Simulation summary

Task: estimate the PBE+D3(BJ) result for ReMo3S8 (Pmm2, no. 25) (-0.5% uniaxial deformation along [001]).
Answer: longest distance from Mo to its first shell of neighbours 2.433 Å and mean transverse strain 0.079 %

Task: estimate the PBE+D3(BJ) result for Ga4TeSe2S (P3m1) (+3% biaxial strain in the (0001) plane).
Answer: calculated band gap 0.23 eV

Task: estimate the rev-vdW-DF2 result for thortveitite-type indium disilicate.
Answer: calculated smallest direct gap 2.585 eV

Q: What does LDA give for GaAl2PAs2 (P3m1) (+1.5% uniaxial strain along [0001], other dimensions held)?
A: The hole mass (harmonic mean over directions) is 0.153 m_e.

Experiment gives unstrained BN (hexagonal, AA' stacking, P63/mmc) a highest zone-centre phonon of 1366 cm⁻¹ (Raman spectroscopy).
Task: estimate the rev-vdW-DF2 result for hexagonal boron nitride ((0001) plane strained biaxially by -1%) (remark: without LO-TO splitting).
Answer: highest zone-center phonon 1402 cm-1

Task: estimate the LAK result for NaBiO2 (R-3m).
Answer: calculated smallest direct gap 2.145 eV

Task: estimate the PBEsol result for Ga3Sc2YN6 (P3m1, no. 156) (external pressure of 6 GPa).
Answer: change in volume -2.713 %

Task: estimate the Stillinger-Weber (force field) result for Cd2SSe (P-4m2, no. 115) ((001) plane strained biaxially by +1.5%).
Answer: volume 26.7 Å³/atom

Task: estimate the LDA result for HfLi8O6 (R-3, no. 148).
Answer: calculated band gap 5.44 eV

Q: What does GLLB-SC give for AlGa5P6 (Cm, no. 8) (remark: doubtful)?
A: The electron effective mass is 0.35 m_e.

Q: What does MACE-MPA-0 (machine-learned potential) give for ScIn3O6 (Cm)?
A: The shear modulus (Hill average) is 37.55 GPa, the Young's modulus (Hill average) is 102.9 GPa, the Poisson's ratio (Hill average) is 0.370, the longitudinal speed of sound in a polycrystal is 5.487 km/s, the transverse speed of sound in a polycrystal is 2.494 km/s and the elastic Debye temperature is 352.9 K.

Task: estimate the LDA result for CuCoTe4 (P21/c, no. 14).
Answer: density of states within about 0.4 eV of the Fermi level 0.426 states/eV per atom

Q: What does PW91 give for scandium aluminate (R3c, no. 161)?
A: The formation energy is -3.33 eV/atom.

Task: estimate the PBEsol result for CuSnO2 (Imma).
Answer: magnetic moment 0.08 μB/atom

Task: estimate the PET-OMAD-S+D3(BJ) (machine-learned potential) result for Na6AsPS4Se4 (P1, no. 1) ((001) plane strained biaxially by +1%).
Answer: energy relative to the unstrained cell 0.710 meV/atom and mean in-plane stress, positive in tension 0.522 GPa

Task: estimate the rSCAN result for Pb4MoWCr2O12 (I4/mmm) (remark: not the ground state; doubtful).
Answer: magnetic moment 0.23 μB/atom

Task: estimate the MACE-MPA-0 (machine-learned potential) result for half-Heusler SnPdZr ((111) plane strained biaxially by +0.75%).
Answer: energy relative to the unstrained cell 1.546 meV/atom and mean in-plane stress, positive in tension 1.497 GPa

Q: What does PBE+D3(BJ) give for MoW3S8 (Imm2, no. 44) (-4.5% strain along [100], no Poisson relaxation)?
A: The mean distance to the nearest neighbour is 2.381 Å, the shortest distance from W to its first shell of neighbours is 2.382 Å and the longest distance from W to its first shell of neighbours is 2.412 Å.

Task: estimate the PBEsol result for MnHgF4 (P-43m, no. 215) (same cell size and shape as InMnF4).
Answer: mean distance to the nearest neighbour 1.974 Å and mean distance from the Hg site to its 4 nearest neighbours 2.198 Å

Q: What does MACE-MPA-0 (machine-learned potential) give for bismuth orthovanadate (P4/nbm, no. 125) ((001) plane strained biaxially by -2%)?
A: The energy relative to the unstrained cell is 5.103 meV/atom and the mean in-plane stress, positive in tension is -3.166 GPa.

Q: What does PBEsol give for MoSi3C4 (P3m1) (+4.5% shear strain between [11-20] and [1-100])?
A: The density of states within about 0.2 eV of the Fermi level is 0.282 states/eV per atom, the energy relative to the unstrained cell is 8.045 meV/atom and the shear stress is 5.717 GPa.

Q: What does PET-OMat-S (machine-learned potential) give for Nb3Ti2C2N3 (R3m, no. 160) (external pressure of 6 GPa)?
A: The volume is 10.5 Å³/atom.

Experimentally, unstrained Pd3Sn (Pm-3m) has a volume of 15.61 Å³/atom (diffraction).
Q: What does PBEsol give for L12 Pd3Sn (Pm-3m) (+1% uniaxial strain along [111])?
A: The volume is 15.8 Å³/atom.

Q: What does PBE give for Cr4Mo4CN7 (P3m1, no. 156) ((0001) plane strained biaxially by +2.4%) (remark: doubtful)?
A: The density of states within about 0.4 eV of the Fermi level is 0.626 states/eV per atom, the energy relative to the unstrained cell is 20.73 meV/atom and the mean in-plane stress, positive in tension is 14.51 GPa.